Crystal, Symmetry, System, Functional, Result, experimental value
S6ScTb3, Ia-3, -, r2SCAN, crystal density 4.80 g/cc; energy relative to competing phases 19 meV/atom, -
(101) MoNa2O4 surface, P-1, -, r2SCAN, surface formation energy 0.39 J/m², -
CuN2O6, P21/c, -, r2SCAN+rVV10, compression modulus 18 GPa, -
AsSSc2, P63/mmc, -, r2SCAN, shear elastic modulus 63 GPa; E-modulus 155 GPa, -
KMg4As3, P4/mmm, -, r2SCAN, heat of formation -0.79 eV atom⁻¹, -
Bi6GdGe5SbTe14, Cm, -, r2SCAN+rVV10, shear elastic modulus 20 GPa; E-modulus 50 GPa, -
CaTi(BO3)2, R-3, -, r2SCAN, computed bandgap 3.56 eV, -
AgRbS2TeTh, Cmcm, no spin, r2SCAN+rVV10, atomic volume 31.1 Å3/atom, -
(102) Ag2Se surface, P21/c, -, r2SCAN, surface formation energy 0.33 J/m², -
Co2Ni2Zn, I4/mmm, -, r2SCAN, compression modulus 196 GPa, -
KInGe4Se8S2, I-4, -, r2SCAN+rVV10, net spin moment 0.00 μ_B/atom, -
(110) CuRbTe surface, P4/nmm, -, r2SCAN+rVV10, surface formation energy 0.28 J/m², -
Al8Cl8O7, P-1, -, HSE06, computed bandgap 3.27 eV, -
(111) Pt4Si surface, Cmmm, -, LDA, vacuum work function 5.47 eV, -
C15 NbCo2, Fd-3m, -, r2SCAN, net spin moment 1.11 μ_B/atom, -
(210) GaMgNi2 surface, Fm-3m, no spin, r2SCAN, vacuum work function 3.91 eV, -
(001) Pt2Zn surface, P2/m, -, r2SCAN, vacuum work function 4.95 eV, -
GeO8Zr3, I-42m, oxygen vacancy, "r2SCAN, against HSE06's band edges", "oxygen vacancy donor level below the conduction band minimum 2.83 eV; EA − EV 5.18 eV; ionization energy of the deepest defect level, measured from the nearer band edge 2.83 eV", -
half-Heusler TiIrSb, F-43m, -, HSE06, computed bandgap 1.69 eV, optical gap 2.4 eV (diffuse reflectance)
O6PdTi2, P42/mnm, -, r2SCAN+U, atomic volume 10.6 Å3/atom, -
GaInO5Zn2, P63/mmc, -, a fit to the RPA's screening (on r2SCAN's bands), screening parameter μ 1.40 Å⁻¹, -
Ge2Pt, Pnnm, -, r2SCAN, highest zone-centre vibrational wavenumber excluding the longitudinal-optical (LO) shift 251 cm-1, -
As2Mg4O, Pnma, -, r2SCAN+rVV10, crystal density 3.09 g/cc; energy relative to competing phases 111 meV/atom; atomisation energy per atom 3.63 eV atom⁻¹, -
IrNi40Te32, Pm, -, r2SCAN, heat of formation -0.16 eV atom⁻¹, -
KC2As, Cmcm, -, r2SCAN, computed bandgap 0.00 eV, -
P2Ru2Y, I4/mmm, -, r2SCAN, shear elastic modulus 107 GPa; E-modulus 266 GPa, -
BiGe3Th4, R-3m, -, r2SCAN+rVV10, crystal density 9.57 g/cc; energy relative to competing phases -13 meV/atom; atomisation energy per atom 5.93 eV atom⁻¹; DOS at the Fermi level 0.25 per eV per atom, -
MgNb6O24Sc5, P-1, -, r2SCAN, compression modulus 171 GPa, -
Cu2La2Ru, Cmcm, -, r2SCAN, computed bandgap 0.00 eV, -
Bi2W4SeS7Cl6, P3, -, r2SCAN, atomic volume 24.7 Å3/atom, -
LiPbF3, Pnma, -, HSE06, computed bandgap 5.51 eV, -
ZrBeSi, P63/mmc, (10-11) surface, r2SCAN, vacuum work function 3.68 eV, -